When Co3PtMn4 (Im-3m) is calculated with r2SCAN+rVV10, the volume is 12 Å³/atom.

We ran DFT-PBEsol on Pt4ZnGe2 (P4/mmm) and found that its volume is 15 Å³/atom.

When V4Mo (R-3m) (at 12 GPa) is calculated with BEEF-vdW, the volume is 13 Å³/atom.

When MoSi2-type Ti2Pd (I4/mmm) is calculated with vdW-DF-cx, the volume is 16 Å³/atom. Experiment gives it a volume of 16.00 Å³/atom (diffraction).

We ran DFT-PBEsol on Pd2AuSn2 (P-3m1) and found that its volume is 19 Å³/atom.

We ran rigid-ion Morse (force field) on gadolinium scandium oxide (Pnma) (uniaxial [001] strain of -1%) and found that its volume is 13 Å³/atom. As measured, unstrained GdScO3 (Pnma) has a volume of 12.47 Å³/atom (diffraction).

When RbMgH2F (P4/mmm) (+1.5% uniaxial strain along [110]) is calculated with PBEsol+D4, the volume is 13 Å³/atom.

When ordered Sr0.5Ca0.5O (P4/mmm) is calculated with r2SCAN+D3(BJ)-ATM, the volume is 15 Å³/atom.

When dipotassium polonide (I4/mmm) is calculated with r2SCAN+D3(BJ)-ATM, the volume is 48 Å³/atom.

We ran HISS on Hf2InC MAX phase (P63/mmc) and found that its volume is 17 Å³/atom.

We ran MACE-MPA-0 (machine-learned potential) on Y6PdPtAg4 (I4/mmm) and found that its volume is 23 Å³/atom.

We ran r2SCAN+rVV10 on MgYScIn (F-43m) and found that its volume is 24 Å³/atom.